DFT results

formula	space group	case	measured	functional	result
CaZn2N2	P-3m1	on the r2SCAN structure	band gap = 1.8 eV (trigonal P-3m1, powder, 300 K, diffuse reflectance)	CAM-B3LYP	calculated minimum direct band gap 4.79 eV
CsTbCdSe3	Cmcm	-	a = 4.261, b = 15.832, c = 11.11 Å (153 K, diffraction, on the paper's own axes)	PBE+D3	a-axis length 4.242 Å; lattice constant b 15.871 Å; c-axis length 11.052 Å